DFT results

ZrNb3C4 (space group R-3m), neutral Zr vacancy, 32-atom cell
functional: PBEsol
density of states within about 0.4 eV of the Fermi level: 0.334 states/eV per atom

Mn₂CoPtNi₈ (space group P2/m), aluminum atom occupying a nickel lattice site (AlNi) (site 2 of 5), 12.5% Al
functional: PBEsol
density of states within about 0.4 eV of the Fermi level: 1.208 states/eV per atom
spin polarisation near the Fermi level: -2.49 %
net spin moment of the cell: 9.916 μB
largest spin moment on one atom: 2.973 μB

NbMo₃ (space group Fm-3m), manganese atom occupying a molybdenum lattice site (MnMo) (next to 8 Mo), 16.7% Mn
functional: r2SCAN
remark: doubtful: the average over energy may be far from the value at the Fermi level itself, and can even change the other way
density of states within about 0.4 eV of the Fermi level: 0.602 states/eV per atom

B2 IrAl (space group Pm-3m), zirconium atom occupying an iridium lattice site (ZrIr), 1 in 16
functional: r2SCAN
density of states within about 0.4 eV of the Fermi level: 0.425 states/eV per atom

CaFe₂Si₂ (space group I4/mmm)
functional: HSE06
density of states within about 0.4 eV of the Fermi level: 0.419 states/eV per atom
spin polarisation near the Fermi level: -6.55 %
largest spin moment on one atom: 2.776 μB

FeGaGe (space group Fddd)
functional: HSE03
density of states within about 0.4 eV of the Fermi level: 0.383 states/eV per atom
spin polarisation near the Fermi level: -16.04 %
largest spin moment on one atom: 2.643 μB

spinel MgV2O4 (space group Fd-3m)
functional: MS-PBEl
remark: not the ground state
density of states within about 0.4 eV of the Fermi level: 0.483 states/eV per atom
spin polarisation near the Fermi level: 99.21 %
largest spin moment on one atom: 1.855 μB
lab value: ordered moment = 0.47 μB (for V, the component along c, at a low temperature, by neutron diffraction, on a single crystal)

Mo₃ReS₄Se₄ (space group Pmm2), neutral selenium on the molybdenum site (SeMo) (site 3 of 3), 24-atom cell
functional: BEEF-vdW
density of states within about 0.4 eV of the Fermi level: 0.399 states/eV per atom

Ti₈PbO₉ (space group R3m), far pair
functional: HISS
density of states within about 0.4 eV of the Fermi level: 0.188 states/eV per atom

Pd4GaAl3 (space group R3)
functional: r2SCAN+SOC
density of states within about 0.4 eV of the Fermi level: 0.260 states/eV per atom

Ca2HfPt7P3 (space group F222), Pd substituting for Pt (site 2 of 4), 1 in 14
functional: HSE06
density of states within about 0.4 eV of the Fermi level: 0.258 states/eV per atom

CuAg₆Pd₅Sn₄ (space group Fmm2)
functional: r2SCAN+rVV10
density of states within about 0.4 eV of the Fermi level: 0.349 states/eV per atom